Computed values

According to GGA-PBEsol, NbP2Ta (space group P4/mmm) (remark: doubtful) has a density of states within about 0.2 eV of the Fermi level of 0.718 states/eV per atom and a mean Fermi velocity of 6.271 10⁵ m/s. According to GGA-PBEsol, a 2D form of NbSe2 (+0.5% in-plane biaxial strain) has a density of states within about 0.2 eV of the Fermi level of 0.911 states/eV per atom. At the r²SCAN level, CoPt (space group Pm-3m) shows a density of states within about 0.2 eV of the Fermi level of 0.789 states/eV per atom, a mean Fermi velocity of 4.637 10⁵ m/s, a spin polarisation near the Fermi level of -79.25 % and a largest spin moment on one atom of 2.184 μB. Measurements on CoPt (P4/mmm) find an ordered moment of 1.7 μB (for Co, on a powder). According to GGA-PBEsol, NbO6Sr2W (space group P4/m) (at 12 GPa) has a density of states within about 0.2 eV of the Fermi level of 0.231 states/eV per atom. At the GGA-PBE level, InCuF2Cl2 (space group P4mm) shows a density of states within about 0.2 eV of the Fermi level of 0.224 states/eV per atom. According to GGA-PBE, LaGe2 (space group P6/mmm) has a density of states within about 0.2 eV of the Fermi level of 0.710 states/eV per atom and a mean Fermi velocity of 5.231 10⁵ m/s. At the GGA-PBEsol level, BaPb (space group Cmcm) shows a density of states within about 0.2 eV of the Fermi level of 0.438 states/eV per atom. According to r²SCAN, a sheet of ZrSnTe4 has a density of states within about 0.2 eV of the Fermi level of 0.258 states/eV per atom. According to LDA, Si4Ti3Zr (space group Pmm2) has a density of states within about 0.2 eV of the Fermi level of 0.458 states/eV per atom. At the WC level, Fe2P-type GePd2 (biaxial ε_∥ = +4.5%, (10-10) plane) shows a density of states within about 0.2 eV of the Fermi level of 0.242 states/eV per atom. According to LDA, B20 MnSi (biaxial ε_∥ = +1%, (001) plane) has a density of states within about 0.2 eV of the Fermi level of 0.849 states/eV per atom, a spin polarisation near the Fermi level of -24.95 % and a largest spin moment on one atom of 0.837 μB. Experimentally, unstrained MnSi (cubic B20, P213) has an ordered moment of 0.4 μB (for Mn, helimagnetic ordered state). According to LDA, Al6CuRu (space group P-6m2) has a density of states within about 0.2 eV of the Fermi level of 0.371 states/eV per atom. At the LAK level, TaWN2 (space group Imm2) shows a density of states within about 0.2 eV of the Fermi level of 0.343 states/eV per atom and a mean Fermi velocity of 5.416 10⁵ m/s. According to GGA-PBEsol, a 2D form of S4TaW (-0.75% in-plane uniaxial strain perpendicular to the shortest lattice vector) has a density of states within about 0.2 eV of the Fermi level of 0.414 states/eV per atom, an energy relative to the unstrained cell of 0.752 meV/atom and a uniaxial stress, positive in tension of -0.960 N/m. At the GGA-PBE level, Li2CuAs (space group Fm-3m) shows a density of states within about 0.2 eV of the Fermi level of 0.311 states/eV per atom and a mean Fermi velocity of 5.550 10⁵ m/s. According to LDA, a 2D form of S2V has a density of states within about 0.2 eV of the Fermi level of 0.950 states/eV per atom and a largest spin moment on one atom of 0.008 μB.